According to optB88-vdW, SiSn (F-43m) has a bulk modulus B0 of 52 GPa.

At the HSE06@PBE level, BaSrZr2O6 (Amm2) (-3% biaxial strain in the (100) plane) shows a computed VBM–CBM gap of 5.08 eV.

At the r2SCAN+rVV10 level, WMoS₄ (P6̄m2, no. 187) (remark: doubtful: two programs disagree under rev-vdW-DF2) shows a hole effective mass (harmonic mean over directions) of 0.706 mₑ.

According to PBE, Rb3Au3Sb2 (R-3m) (-2.25% uniaxial strain along [0001]) has an avg. transverse strain εT of 0.981 %.

At the PBEsol level, TiNbO₄ (I4̄m2, no. 119) (biaxially strained by +2.4% in the (001) plane) shows an average DOS within approximately ±0.2 eV of the Fermi level of 0.628 states/eV per atom, a strain energy of 12.38 meV per atom and a mean in-plane normal stress in the tension-positive convention of 7.295 GPa.

According to PBE+D3(BJ), ZrSnSe₂Te₂ (P2/m, no. 10) (with the lattice vectors of ZrPtSe₂Te₂) has an avg. NN distance rNN of 2.749 Å and a ⟨dNN⟩ (Sn site, 6-fold coordination) of 2.847 Å.

According to PBEsol, NbO₂ (niobium dioxide) (I4₁/a, no. 88) (biaxially strained by +1.5% in the (001) plane) has a strain along the (001) plane normal of -1.278 %.

According to HSE06@PBE, ZrSe₂ (zirconium diselenide) (P4₂/nmc, no. 137) has a computed VBM–CBM gap of 1.18 eV. In experiments on ZrSe2 (1T, P-3m1), the band gap is 1.2 eV.